PET-OMAD-S+D3(BJ) (machine-learned potential) gives rhombohedral ordered AgTa0.5Nb0.5O3 (R3) (-1% biaxial strain in the (11-20) plane) a ΔE vs. the undeformed cell of 1.757 meV atom⁻¹ and an average in-plane stress (σ_xx + σ_yy)/2 (tensile > 0) of -2.527 GPa.
DFT-LDA gives monoclinic ordered InBr0.5I0.5 (Cm) (+1% biaxial strain in the (001) plane) an a of 15.27 Å, a unit-cell parameter b of 4.591 Å, a c lattice constant of 12.85 Å, a crystal density of 5.795 g/cm³, a mean nearest-neighbor separation of 3.069 Å and a shortest bond length from Br to its first coordination sphere of 2.978 Å.
Experimentally, CaF2 (Fm-3m) has a volume of 13.59 Å³/atom (diffraction). PET-MAD-S 1.6+D3(BJ) (machine-learned potential) predicts that orthorhombic CaF2 (calcium fluoride) (Pmc2_1) has an average volume per atom of 13.9 Å3/atom.
GGA-PBEsol predicts that TaP (P63/mmc) (at 7.5 GPa) has a lowest zone-centre optic mode frequency (negative when imaginary) of 155.7 cm-1.
PET-OMat-S+D3(BJ) (machine-learned potential) gives tetragonal ordered Hf0.75Zr0.25O2 (P-42m) (-1% uniaxial strain along [001]) an average volume per atom of 11.0 Å3/atom.
GGA-PBEsol predicts that Ga3N2P (P63mc) (at 3 GPa) has an average volume per atom of 13.7 Å3/atom.
r²SCAN gives tetragonal ordered NaAuTe0.5Se0.5 (P4mm) an E_form of -0.51 eV atom⁻¹.
GW (G₀W₀@PBE) gives trigonal ordered Hg0.5Mg0.5S (P3m1) (+2% uniaxial strain along [0001], other dimensions held) a computed electronic band gap of 1.34 eV.
PET-OMAD-S (machine-learned potential) gives monoclinic ordered Ge0.5Si2.5N4 (Pm) (-3% uniaxial strain along [010]) a ΔE vs. the undeformed cell of 14.13 meV atom⁻¹ and a stress along the uniaxial loading direction (positive for tension) of -14.15 GPa.
GGA-PBE gives LaAgO2 (R-3m) a computed electronic band gap of 2.91 eV.
HSE06@PBE gives monoclinic Mg2CdGe3O6 (Cm) (at 3 GPa) a computed E_g^dir of 2.712 eV.
GGA-PBE gives orthorhombic Fe2PtNi5 (Pmmm) (on the lattice of Fe2CoNi5) a net magnetization of 1.18 μ_B/atom.